DFT results

M08-SO predicts that I6KRb2Tl3 (C2/m) has a theoretical bandgap energy of 5.36 eV. PBEsol gives AlAu2BaSn (P4/nmm) (remark: doubtful: it relaxed to a cell whose proportions differ from the given one's by over 8%) an electronic density of states near the Fermi level (within about 0.4 eV) of 0.487 states/eV per atom. PBEsol gives Ga2MnNi5 (Fmmm) a unit-cell parameter a of 5.247 Å, a length of lattice vector b of 5.248 Å, a lattice constant c of 13.18 Å, a D_calc of 8.928 g/cc, a mean nearest-neighbor separation of 2.469 Å and an average distance from Ga to its 12 nearest neighbors of 2.523 Å. HSE06 gives Ge substituting for C in Sc4C3 (I-43d) (1 in 12) (remark: doubtful: it includes the strain energy of another functional's geometry) a ΔE_sub of 1.21 eV. AM05 predicts that a niobium substitutional on germanium in post-perovskite GeMgO3 (Cmcm) (1 out of 6) has a theoretical largest E_g near the Fermi energy of 2.234 eV and a theoretical energy gap between occupied and unoccupied states of 0.000 eV. When undoped GeMgO3 (Pbca) is measured, the optical gap is 5.68 eV (polycrystal, 295 K, diffuse reflectance). PBEsol predicts that neutral copper on the yttrium site in CuSiY (P-6m2) (36-atom supercell, referenced to the pure elements) (remark: doubtful: it relaxed to a cell whose proportions differ from the given one's by over 8%) has an E_f of 3.49 eV. PBEsol+DMFT gives the (0001) face of CrRh2 (P63/mmc) (d_slab = 19.1 Å) a maximum dynamically screened moment of a d shell in the paramagnetic state of 0.299 μ_B, a max. instantaneous d moment of 2.095 μ_B and a quasiparticle mass enhancement factor m*/m_b of 1.271. HISS predicts that the (110) face of AlCY (Cmcm) (d_slab = 6.5 Å) has an electronic density of states near the Fermi level (within about 0.2 eV) of 0.156 states/eV per atom. HISS predicts that a bismuth substitutional on antimony (next to 4 In) in AlIn5P3Sb3 (Cm) (1 out of 9) has a theoretical largest E_g near the Fermi energy of 0.806 eV and a theoretical energy gap between occupied and unoccupied states of 0.806 eV. r²SCAN gives a silver substitutional on copper in AuCu (P-3m1) (1 out of 18) a unit-cell parameter a of 2.798 Å, a lattice constant c of 8.891 Å, an average distance from the dopant site to its 12 nearest neighbors of 2.806 Å and a volumetric strain based on volume per atom of 1.017 %. HSE06 predicts that Fe4GeSiZr (Cmmm) (remark: doubtful) has a ΔH_mix relative to ZrFe4Si2 (P42/mnm) and ZrFe4Ge2 (P42/mnm) of 1.544 meV per atom. r²SCAN gives neutral rhodium on the yttrium site in Rh2SnY (P4/mmm) (32-atom supercell, referenced to the pure elements) an E_f of 2.75 eV. SevenNet-l3i5 (machine-learned potential) gives a neutral Au-on-Zn antisite (11-fold site) in Au2Zn3Sn2 (P63/mmc) (42-atom cell, from the pure elements) an E_f of -0.34 eV. PBEsol predicts that a neutral missing tin atom in Mg2N4SiSn (P2221) (supercell of 32 atoms) (remark: doubtful: two programs disagree under PBEsol) has a net spin magnetization integrated over the cell of 4 μ_B. PBEsol predicts that a zinc substitutional on palladium (13-fold site) in AlAu2Pd3 (Cmmm) (with 8.33% zinc) has an electronic density of states near the Fermi level (within about 0.4 eV) of 0.300 states/eV per atom. LDA gives a neutral missing selenium atom (site 6 of 7) in Re2SSe7W2 (P1) (24-atom supercell, referenced to the pure elements) (remark: doubtful: it includes the strain energy of another functional's geometry) an E_f of 2.64 eV.